Calculated properties

CdP2O6 (I-4) by DFT (LDA) → cell volume per atom 13.7 A^3/atom; vs experiment: CdP2O6 (C2/c): volume = 13.41 Å³/atom (296 K, diffraction)
Ta5Ni6Sn6 (P3_1) by DFT (r2SCAN) → cell volume per atom 18.3 A^3/atom
BiAl3O6 (P-3), (0001) surface by r2SCAN+D4 → surface energy 0.12 J m-2
TaOF2 (C2/m), (100) surface by HSE06, with the vacuum from r2SCAN+rVV10 → ionization energy (HSE06) 6.41 eV, depth of the HSE06 conduction band edge below the vacuum level at the most stable surface 5.01 eV
half-Heusler LuNiSb (F-43m) by DFT (r2SCAN) → E_f -0.96 eV atom⁻¹
ZrRhGe (Pnma) by r2SCAN+rVV10 → calculated density 8.91 g/cm^3, decomposition energy (negative if stable) -94 meV atom⁻¹, E_coh 6.31 eV atom⁻¹, electronic DOS g(E_F) 0.61 per eV per atom
La2CuSi2 (Cmcm) by DFT-PBEsol → E_f -0.67 eV atom⁻¹
CrGa4 (Im-3m), (110) surface, no spin by r2SCAN+rVV10 → surface energy 1.79 J m-2